According to r²SCAN+rVV10, LiCl (lithium chloride) (No. 186) has a volume of 20 Å³/atom. When LiCl (Fm-3m) is measured, the volume is 17.00 Å³/atom (diffraction). At the r2SCAN level, CaMgPd (No. 62) shows a magnetic moment of 0.0 μB/atom. At the r2SCAN level, BaSiF₆ (barium fluosilicate) (No. 148) shows a density of 4.47 g/cm³ and a cohesive energy of 5.34 eV/atom. Experimentally, BaSiF6 (R-3m) has a density of 4.279 g/cm³ (288 K). According to r2SCAN, Cu₂InAlSeS₃ (No. 1) has a magnetic moment of 0.0 μB/atom.